DFT results

## LuPdCuSn in F-43m, on the lattice of ScPdCuSn
HSE12s results
lowest optical phonon at the zone centre (negative if imaginary): 116.8 cm⁻¹

## ordered Cd0.5Hg0.5Se0.5Te0.5 in P-6m2
r2SCAN+rVV10 results
energy of formation: -0.27 eV per atom

## ordered AlP0.2As0.2Sb0.6 in Imm2
PBE0 results
calculated smallest direct gap: 2.317 eV

## Na2SrGeI6 in R3, on the lattice of Na2SrSnI6
r2SCAN results
static permittivity: 17.9

## NaTlCdTe2 in C2/m
r2SCAN results
bulk modulus: 21 GPa

## CuGeF6 in P-1, -1.5% isotropic strain within the (001) plane
PBEsol results
net moment: 0.12 μB per atom

## YGaO3 in R3c
LDA results
energy of formation: -3.05 eV per atom

## palladium tetrafluoride in Fdd2, +1.6% isotropic strain within the (001) plane
optB88-vdW results
energy relative to the unstrained cell: 1.954 meV/atom
mean in-plane stress, positive in tension: 1.615 GPa

## Zn2Cu3Ge in R-3m, same cell size and shape as Mg2Cu3Ge
PBEsol results
resistivity times mean free path, ρλ (along c): 10.84 10⁻¹⁶ Ω m²

## SnBr2I2 in C2/c, at 3 GPa
SevenNet-0+D3(BJ) (machine-learned potential) results
volume: 33.5 Å³ per atom

## defect zinc-blende Si3P4
PBEsol results
remark: doubtful: the gap is so narrow that the bands may be crossed or inverted
calculated band gap: 0.14 eV

## Ga7N2P4As in R3m
HSE06 results
calculated band gap: 0.00 eV

## ZrAgCu4 in F-43m
EAM (force field) results
volume: 13.8 Å³ per atom

## Cd4Zn3S5Te2 in R3m, at 3 GPa
PBEsol results
volume: 23.5 Å³ per atom

## manganese metasilicate in R-3
rigid-ion Morse (force field) results
volume: 9.8 Å³ per atom
experiment: MnSiO3 (P-1): volume = 11.60 Å³/atom (diffraction)

## ordered Cd0.2Hg0.6Zn0.2Se in Imm2, at 2 GPa
HSE06 results
calculated band gap: 0.62 eV